Calculated properties

DFT-PBEsol predicts that Cl_O (next to 2 Ge and 1 Si) in Ge2O8SiSn [C2/m, no. 12] (dopant: Cl, 4.17%) has a calculated largest eigenvalue gap in the neighborhood of the Fermi level of 1.526 eV and a calculated HOMO-LUMO gap of 0.000 eV.
DFT-PBEsol predicts that Au_Cd in CdF6Pt [R-3, no. 148] (1-in-4 replacement) (remark: doubtful) has an average distance from the dopant site to its 6 nearest neighbors of 2.271 angstrom.
DFT-PBEsol gives the (111) surface of Zr [Fm-3m] (12.9 Å film) a near-Fermi-level density of states (DOS, window half-width ≈ 0.2 eV) of 1.401 states/eV per atom.
RPBE gives a neutral C interstitial in Ge7C [P-43m] (32-atom cell, C-rich) (remark: doubtful: it includes the strain energy of another functional's geometry) an energy of formation of 2.67 eV.
r2SCAN+D3(BJ) gives a sheet of TiPtSe2Te2 [Cm] (2 layers) (remark: doubtful) an ionization potential (IP) of 4.91 eV.
DFT (r2SCAN) gives the (110) face of Ru2TaV [P4/mmm, no. 123] (6.2 Å thick) a near-Fermi-level density of states (DOS, window half-width ≈ 0.2 eV) of 0.961 states/eV per atom.
MS2 predicts that CrGaO3 [R3c, no. 161] has a largest local spin magnetic moment μ_spin of 2.845 Bohr magnetons.
DFT-PBE predicts that monoclinic barium bismuthate [C2/m, no. 12] has a near-Fermi-level density of states (DOS, window half-width ≈ 0.4 eV) of 0.078 states/eV per atom.
SevenNet-l3i5 (machine-learned potential) gives GeSi7 [R3, no. 146] a mixing enthalpy (reference states: Si and Ge, both in space group Ia-3) of 1.317 meV per atom.
DFT-PBE predicts that the (11-20) face of Cd2SeTe [P3m1, no. 156] (6.7 Å thick) has a surface energy of 0.24 J/m2.
DFT (LDA) gives the (100) face of NNbTa [P4/nmm, no. 129] (6.2 Å thick) a near-Fermi-level density of states (DOS, window half-width ≈ 0.2 eV) of 0.814 states/eV per atom.
DFT (r2SCAN) predicts that the (100) face of gallium niobate (GaNbO4) [C2/m, no. 12] (11.9 Å thick) has a calculated lowest direct bandgap of 3.841 eV.
When Zr2Si (I4/mcm) is measured, the formation enthalpy is -210 kJ/mol (298 K). DFT (LDA) gives dizirconium silicide (Zr2Si) [I4/mcm, no. 140] (remark: doubtful: it includes the strain energy of another functional's geometry) a formation energy from the elements of -0.84 eV/atom.
SevenNet-l3i5 (machine-learned potential) predicts that NbSe6TaW [Cm, no. 8] (remark: doubtful: it includes the strain energy of another functional's geometry) has a formation energy from the elements of -0.72 eV/atom.
DFT-PBEsol predicts that the (11-20) face of Al2AsGaSb2 [P3m1, no. 156] (8.6 Å thick) has an E_vac − E_CBM of 3.95 eV.
MACE-MPA-0+D3(BJ) (machine-learned potential) gives neutral Li_i in rock-salt cadmium sulphide (in the cadmium-rich limit, using a cell of 32 atoms) an energy of formation of -1.04 eV.
As measured, undoped GeO2 (rutile, P42/mnm) has a band gap of 4.68 eV (10 K, optical absorption). DFT (LDA) predicts that neutral V_O in rutile germania [P4_2/mnm, no. 136] (supercell of 24 atoms) has a calculated largest eigenvalue gap in the neighborhood of the Fermi level of 1.562 eV and a calculated HOMO-LUMO gap of 1.562 eV.
Experimentally, TaC (Fm-3m) has a formation enthalpy of -144.1 kJ/mol (compiled thermochemical value). MS2 predicts that rock-salt tantalum monocarbide (remark: doubtful: it includes the strain energy of another functional's geometry) has a formation energy from the elements of -0.59 eV/atom.
DFT-PBEsol predicts that the (001) face of Al12W [Im-3, no. 204] (11.4 Å thick) has a workfunction of 3.89 eV.
DFT (r2SCAN) gives the (100) surface of Cu2GeTe3 [Imm2] (4.3 Å film) an E_vac − E_CBM of 4.10 eV.
DFT (LDA) gives Pb_As (next to 6 Hf and 3 Ru) in AsHf2PRu2 [P-6, no. 174] (1-in-6 replacement) a near-Fermi-level density of states (DOS, window half-width ≈ 0.4 eV) of 0.495 states/eV per atom.
As measured, SiC (F-43m) has a shear modulus of 168.3 GPa (β, cubic), a Young's modulus of 480 GPa (β, single crystal, whisker), a C11 of 390 GPa (cubic), a C12 of 142 GPa (cubic), a C44 of 256 GPa (β, single crystal, 298 K) and a Poisson's ratio of 0.14 (3C (β)). DFT-PBEsol predicts that 3C-silicon carbide has a GH of 185.5 GPa, a Hill-averaged Young's modulus of 435.5 GPa, an elastic stiffness constant C11 of 389.6 GPa, an elastic stiffness constant C12 of 139.3 GPa, an elastic stiffness constant C44 of 241.5 GPa and a polycrystalline Poisson's ratio ν (Hill average) of 0.174.
DFT (r2SCAN) gives neutral V_C (site 5 of 8) in C8Hf2Nb3Ta3 [P1, no. 1] (supercell of 32 atoms) an average outward breathing displacement of the defect's nearest neighbours of 0.065 angstrom and a maximum host-atom displacement of 0.096 angstrom.
DFT-PBEsol predicts that neutral V_Si (site 1 of 3) in C5Ge2Si3 [R3m, no. 160] (supercell of 40 atoms) has an average outward breathing displacement of the defect's nearest neighbours of 0.172 angstrom and a maximum host-atom displacement of 0.175 angstrom.